When Hf2Y (R-3m) is calculated with PBEsol, the N(E) within ~0.2 eV of EF is 1.213 states/eV per atom and the average Fermi velocity is 2.982 10⁵ m/s.
We ran EAM (force field) on CoFe₂Ni intermetallic (Pmm2, orthorhombic) and found that its B0 is 146 GPa.
When Pb₂HfZrS₆ (lead hafnium zirconium sulfide) (Pmm2, orthorhombic) is calculated with PBE, the formation enthalpy is -1.02 eV atom⁻¹.
When ordered Ga₀.₈₇₅Al₀.₁₂₅P (P4̄m2, tetragonal) is calculated with PBEsol, the formation enthalpy is -0.43 eV atom⁻¹.
We ran PW91 on NaCl-type SnSb and found that its volume is 29.7 Å³ per atom. When it is measured, the volume is 28.79 Å³/atom (diffraction).
We ran PBE on L12 TaRh₃ and found that its volume is 14.7 Å³ per atom. As measured, it has a volume of 14.38 Å³/atom (diffraction).
When Mg₃Al₂N₄ (magnesium aluminum nitride) (C2/c, monoclinic) (-3% uniaxial strain along [001]) is calculated with PBE0, the computed energy band gap is 4.72 eV.
We ran r2SCAN on Hf₃Fe₆Sn₂C (hafnium iron tin carbide) (P3̄m1, trigonal) (remark: doubtful: it includes the strain energy of another functional's geometry) and found that its formation enthalpy is 0.37 eV atom⁻¹.
When LaNi₂Si₃ (lanthanum nickel silicide) (P6/mmm, hexagonal) is calculated with PBEsol, the volume is 14.8 Å³ per atom.
When Al₂NP (R3m, rhombohedral) (-1.5% biaxial strain in the (0001) plane) is calculated with r2SCAN, the computed energy band gap is 0.00 eV.
We ran PBEsol on theta-TaN (P-6m2) (-3% biaxial strain in the (0001) plane) and found that its volume is 10.1 Å³ per atom. Experimentally, unstrained TaN (P-6m2) has a volume of 10.78 Å³/atom (diffraction).
When Al₂AsN (Cm, monoclinic) (+0.5% biaxial strain in the (010) plane) is calculated with optB88-vdW, the N(E) within ~0.2 eV of EF is 0.040 states/eV per atom.
When B2 GdAg is calculated with PBEsol, the average Fermi velocity is 3.987 10⁵ m/s and the maximum spin magnetic moment on a single atom is 6.822 Bohr magnetons.
When ordered W₀.₅Mo₀.₅Te₂ (P6̄m2, hexagonal) (at 1.5 GPa) is calculated with GW (G0W0 from PBE), the computed lowest direct bandgap is 1.274 eV.
We ran PBE on La2Au2SnAs (P-6m2) and found that its lattice constant a is 4.671 angstrom, its unit cell dimension c is 8.136 angstrom, its ρ_calc is 9.349 g/cm3, its mean nearest-neighbour (NN) spacing is 2.913 angstrom, its shortest As nearest-neighbour distance is 2.697 angstrom and its longest As–neighbour distance in the first coordination sphere is 2.697 angstrom.
We ran LDA on SnBi₂S₆ (tin bismuth sulfide) (R3, rhombohedral) (+2% biaxial strain in the (0001) plane) and found that its N(E) within ~0.2 eV of EF is 0.465 states/eV per atom.
When GeScBiTe₄ (I4̄m2, tetragonal) (+3% uniaxial strain along [001], other dimensions held) is calculated with r2SCAN, the mean nearest-neighbour (NN) spacing is 2.986 angstrom, the shortest Sc nearest-neighbour distance is 2.932 angstrom and the longest Sc–neighbour distance in the first coordination sphere is 3.040 angstrom.
When a sheet of PbO (+0.5% biaxial strain in its plane) is calculated with LDA, the hole conductivity effective mass (directional harmonic mean) is 1.458 m0.
We ran r2SCAN+rVV10 on Sn₂PtS₅Se (P3m1, trigonal) and found that its hole conductivity effective mass (directional harmonic mean) is 1.127 m0.
When Li4SrSe2Br2 (P4/mmm) is calculated with PBEsol, the volume is 24.9 Å³ per atom.
When Zr₃C₂ (zirconium carbide) (P6₃/mmc, hexagonal) is calculated with MACE-MPA-0 (machine-learned potential), the volume is 15.9 Å³ per atom.
We ran LDA on AlCu intermetallic (P1̄, triclinic) (remark: doubtful: it includes the strain energy of another functional's geometry) and found that its formation enthalpy is -0.23 eV atom⁻¹. When AlCu (C2/m) is measured, the formation enthalpy is -9.8 kcal/mol (298 K).
We ran LDA on BC8 Si (remark: doubtful) and found that its Hill shear modulus is 66.72 GPa, its Young's modulus (Voigt–Reuss–Hill average) is 161.2 GPa, its isotropic Poisson ratio (VRH) is 0.208, its Vickers hardness predicted by an empirical model is 10.07 GPa, its polycrystalline P-wave velocity is 8.356 km s⁻¹ and its polycrystalline shear wave velocity is 5.073 km s⁻¹. When Si (Fd-3m) is measured, the shear modulus is 65.97 GPa (298 K, quasi-isotropic), the microindentation hardness is 1150 kgf/mm², the longitudinal speed of sound is 8.95 km/s (298 K, isotropic average from elastic moduli) and the transverse speed of sound is 5.33 km/s. When Si (diamond cubic, Fd-3m) is measured, the Poisson's ratio is 0.28 (300 K, (100) orientation). When Si (phase not stated) is measured, the Young's modulus is 160 GPa (membrane material).
We ran PBE on TiMo2Si2C5 (R3m) (+3% uniaxial strain along [1-100]) and found that its lattice constant a is 3.243 angstrom, its unit cell dimension c is 40.58 angstrom, its ρ_calc is 4.894 g/cm3, its mean nearest-neighbour (NN) spacing is 1.950 angstrom, its shortest Ti nearest-neighbour distance is 1.987 angstrom and its longest Ti–neighbour distance in the first coordination sphere is 2.119 angstrom.
When TiO₂-II (+3% biaxial strain in the (010) plane) is calculated with GFN1-xTB (tight binding), the computed energy band gap is 1.95 eV. Experiment gives TiO2 (Pbcn) an optical gap of 3.18 eV (nanostructure, roughly, taken as an indirect gap, at an unstated temperature, by EELS and diffuse reflectance, on a nanocrystalline powder).
We ran PBEsol on ordered Si₀.₂₅Ge₀.₇₅ (R3m, rhombohedral) and found that its ρ_calc is 4.603 g/cm3, its mean nearest-neighbour (NN) spacing is 2.419 angstrom, its lattice constant a is 3.974 angstrom, its unit cell dimension c is 19.46 angstrom and its average distance from the Si site to its 4 nearest neighbors is 2.419 angstrom.
When TiIrAl intermetallic (P3m1, trigonal) is calculated with PET-OMat-S (machine-learned potential), the lowest Γ-point phonon frequency excluding acoustic modes (imaginary reported as negative) is 100.7 cm^-1.
When MnFePtNi intermetallic (Pmmm, orthorhombic) (+3% uniaxial strain along [001]) is calculated with LDA, the net magnetic moment μ is 0.00 μB per atom.
When Cs₂WCl₆ (cesium tungsten chloride) (Fm3̄m, cubic) (on the lattice of Rb2WCl6) is calculated with PBEsol, the B0 is 21 GPa.
We ran PBEsol on rutile NiF2 (P42/mnm) (-0.8% biaxial strain in the (001) plane) and found that its lowest Γ-point phonon frequency excluding acoustic modes (imaginary reported as negative) is 62.18 cm^-1.
When Gd₂Cu₆As₂P₃ (I4/mmm, tetragonal) is calculated with PBE+U, the lattice constant a is 3.870 angstrom and the unit cell dimension c is 28.38 angstrom.
We ran PBEsol on CoCu intermetallic (P6̄m2, hexagonal) and found that its lattice constant a is 2.467 angstrom, its unit cell dimension c is 4.179 angstrom, its ρ_calc is 9.237 g/cm3 and its mean nearest-neighbour (NN) spacing is 2.467 angstrom.